DFT results

| formula | space group | case | functional | calculated smallest direct gap [eV] | measured |
|---|---|---|---|---|---|
| rhombohedral GeSe | - | - | LDA (VWN) | 0.433 | GeSe (Pnma): smallest direct gap = 1.15 eV (single crystal, room-temperature absorption) |
| InN3Sc2 (11-20) surface | #156 | film 3.4 angstroms in thickness | HSE | 2.383 | - |
| AlB3N2P2 | #8 | 2D form, 1-layer-thick film | HSE06@PBE | 3.276 | - |
| Al2O3 | - | (100)-oriented film, ≈12 Å thick, Al → In substitution at the outermost Al sites | LAK | 3.898 | - |
| CSi2N4 | P21/m | - | HSE06@PBE | 3.960 | - |
| As2SSe2 | #8 | - | HSE06@PBE | 1.363 | - |
| Hg2Te3Zn (010) surface | #44 | film 13.8 angstroms in thickness | GGA-PBEsol | 0.606 | - |
| cuprite Cu2O (111) surface | - | film 4.9 angstroms in thickness | PBE+U+D3(BJ) | 1.206 | bulk Cu2O (Pn-3m): band gap = 2.2 eV (direct) |
| AlN (001) surface | #225 | film 10.1 angstroms in thickness | PBE0@PBE | 5.137 | AlN (F-43m): smallest direct gap = 5.93 eV (film, spectroscopic ellipsometry) |
| α-CdO4S (100) surface | - | film 13.1 angstroms in thickness | HSE06@PBE | 4.946 | - |
| Cd4PbS5 (010) surface | #12 | film 7.8 angstroms in thickness | PBE0@PBE | 2.617 | - |
| ordered AlP0.5As0.5 (11-20) surface | #160 | film 7.9 angstroms in thickness | PBE0@PBE | 2.907 | - |
| β-quartz-type BeF2 (10-11) surface | - | film 6.6 angstroms in thickness | HSE | 9.021 | - |
| zinc-blende AlP | F-43m | (110) surface, 13.6 Å film | PBE0@PBE | 2.792 | bulk AlP (F-43m): smallest direct gap = 3.6 eV (298 K) |
| rutile HfO2 | - | - | revPBE | 3.906 | HfO2 (monoclinic, P21/c): smallest direct gap = 5.61 eV (powder, 300 K, diffuse reflectance) |
| wurtzite GaAs | P63mc | (10-10) surface, 3.5 Å film | GGA-PBE | 1.864 | bulk GaAs (sphalerite, F-43m): band gap = 1.43 eV (at Γ) |
| Cd3SSeTe (11-20) surface | #156 | film 6.6 angstroms in thickness | GGA-PBE | 1.490 | - |
| ordered ZnS0.5Se0.5 (11-20) surface | #156 | film 5.8 angstroms in thickness | GGA-PBEsol | 2.542 | - |
| Ga2Al2P3Cl3 | - | (100) film, about 10 Å thick (on the ordered crystal's own axes), with As for the outermost P | HSE06@PBE | 2.258 | - |
| AlFHfN2 | #187 | - | optB88-vdW | 2.034 | - |
| Cl3Y | #12 | - | LDA | 4.404 | - |
| CIn2Te (11-20) surface | #160 | film 8.0 angstroms in thickness | HSE | 1.199 | - |
| ordered AlP0.6As0.4 | #44 | - | HSE06@PBE | 1.998 | - |
| CdSbS2Br | C2/m | - | HSE06@PBE | 2.434 | - |